Task: estimate the PBE result for FeSi (space group Fm-3m) (remark: not the ground state; doubtful: it includes the strain energy of another functional's geometry).
Answer: formation energy 0.3 eV per atom
As measured, FeSi (P213) has a formation enthalpy of -78 kJ/mol, or -0.404 eV/atom.

Task: estimate the PBE result for MgSiAs2 (space group Pna21).
Answer: formation energy -0.3 eV per atom

Task: estimate the LDA result for Zn2NdSi2 (space group I4/mmm) (at 4 gigapascals).
Answer: magnetic moment 0.7 μB per atom

Task: estimate the B3LYP result for ordered Ga0.5In0.5N (space group P3m1) (at 0.5 gigapascals).
Answer: calculated band gap 1.5 eV
Experimentally, Ga0.5In0.5N (alloy, wurtzite, P63mc) has a band gap of 1.75 eV (film, 295 K, optical absorption).

Task: estimate the PBEsol result for wurtzite BN.
Answer: volume 6 Å³ per atom
Experimentally, BN (F-43m) has a volume of 5.91 Å³/atom (diffraction).

Q: What does PBE+U give for CoCdO2 (space group Pmc2_1) (in the ferromagnetic phase)?
A: The density of states within about 0.4 eV of the Fermi level is 0.098 states/eV per atom, the spin polarisation near the Fermi level is -60.18 % and the largest spin moment on one atom is 2.583 μB.

Task: estimate the PBEsol result for MoZrTiSi6 (space group P2).
Answer: formation energy -0.6 eV per atom

Q: What does vdW-DF give for Cu6AsPO8 (space group P23) (remark: doubtful)?
A: The density of states within about 0.4 eV of the Fermi level is 0.202 states/eV per atom.

Task: estimate the SCAN result for Pd3Co3Sb2 (space group P4mm).
Answer: calculated band gap 0.0 eV

Task: estimate the PBE result for WMoN2 (space group P3m1).
Answer: density of states within about 0.2 eV of the Fermi level 0.338 states/eV per atom

Q: What does PBEsol give for ordered Si0.5Ge0.5 (space group Cm)?
A: The formation energy is 0.0 eV per atom.

Q: What does PBE give for NbAs (space group I4_1md)?
A: The volume is 18 Å³ per atom.
As measured, it has a volume of 17.39 Å³/atom (diffraction).

Task: estimate the HSE06@PBE result for LiNbO3 (space group P4mm) (+2.25% shear strain between [001] and [110]).
Answer: calculated band gap 3.8 eV
As measured, unstrained LiNbO3 (R3c) has an optical gap of 3.8 eV (optical absorption).

Task: estimate the GFN1-xTB (tight binding) result for ordered Sn0.5Ge0.5 (space group P6_3mc).
Answer: shear modulus (Hill average) 23.36 GPa, Young's modulus (Hill average) 62.54 GPa, elastic constant C11 97.57 GPa, elastic constant C12 53.35 GPa, elastic constant C13 40.56 GPa and elastic constant C33 117.9 GPa

Q: What does PET-OMat-S+D3(BJ) (machine-learned potential) give for Al3As2Sb (space group P3m1) (-1.5% isotropic strain within the (11-20) plane)?
A: The lowest optical phonon at the zone centre (negative if imaginary) is 44.59 cm⁻¹.

Task: estimate the PBEsol result for Ge2ZrNbO6 (space group P4/mmm).
Answer: formation energy -2.0 eV per atom

Task: estimate the PBE result for Zr5SiN8 (space group F-43m).
Answer: calculated smallest direct gap 0.938 eV

Task: estimate the MACE-MPA-0 (machine-learned potential) result for WC-type CrC (-3% (0001) biaxial strain, out-of-plane dimension fixed) (remark: without LO-TO splitting).
Answer: highest zone-center phonon 463 cm⁻¹

Q: What does rev-vdW-DF2 give for FeSe (space group P4/nmm) (remark: doubtful)?
A: The formation energy is -0.3 eV per atom.
Measurements on FeSe (P4/nmm) find a formation enthalpy of -69 kJ/mol (298 K).

Task: estimate the r2SCAN result for Co3Li4OF8 (space group Cm) (-2% isotropic strain within the (100) plane).
Answer: volume 9 Å³ per atom

Task: estimate the r2SCAN result for Ge2SiN4 (space group Cc) (-3% [010] uniaxial strain, lateral dimensions fixed).
Answer: electron effective mass 0.33 electron masses

Q: What does RPBE give for ordered Hg0.5Zn0.5S0.75Se0.25 (space group P3m1) (remark: doubtful)?
A: The shear modulus (Hill average) is 15.00 GPa, the Young's modulus (Hill average) is 40.92 GPa, the elastic constant C11 is 65.81 GPa, the elastic constant C12 is 42.10 GPa, the elastic constant C13 is 36.75 GPa and the elastic constant C33 is 93.20 GPa.

Task: estimate the revPBE+D3(BJ) result for SnZnPAs (space group Pmm2) (+1% [010] uniaxial strain, lateral dimensions fixed).
Answer: energy relative to the unstrained cell 0.901 meV/atom and uniaxial stress, positive in tension 1.251 GPa

Task: estimate the r2SCAN result for Cd2SSe (space group I212121) (+2% biaxial strain in the (001) plane, other dimensions held).
Answer: mean distance to the nearest neighbour 2.611 Å, shortest distance from S to its first shell of neighbours 2.586 Å and longest distance from S to its first shell of neighbours 2.596 Å

Q: What does PBE+D3(BJ) give for PSe (space group P-3m1)?
A: The calculated band gap is 0.0 eV.

Q: What does EAM (force field) give for TaW2Mo2 (space group Cm) (+1.12% shear strain between [010] and [100])?
A: The energy relative to the unstrained cell is 0.784 meV/atom and the shear stress is 1.387 GPa.

Task: estimate the HSE06@PBE result for ordered InTe0.5Se0.25S0.25 (space group P3m1) (-1.5% isotropic strain within the (0001) plane).
Answer: calculated band gap 1.0 eV

Task: estimate the PBEsol result for In2Al3N3Sb2 (space group Cm).
Answer: mean distance from the N site to its 4 nearest neighbours 2.095 Å

Q: What does PBEsol give for Nb2O5 (space group Pmmn)?
A: The formation energy is -2.7 eV per atom.
Experimentally, Nb2O5 (high-temperature form, P2/m) has a formation enthalpy of -454 kcal/mol (298 K).

Q: What does TPSS give for CuCsO2 (space group Cmcm) (-0.75% isotropic strain within the (001) plane)?
A: The calculated band gap is 1.1 eV.

Task: estimate the rev-vdW-DF2 result for PtReS4 (space group P2/m).
Answer: density of states within about 0.2 eV of the Fermi level 0.549 states/eV per atom

Q: What does WC give for Sn2PbSrO6 (space group I-42m)?
A: The hole mass (harmonic mean over directions) is 1.361 m_e.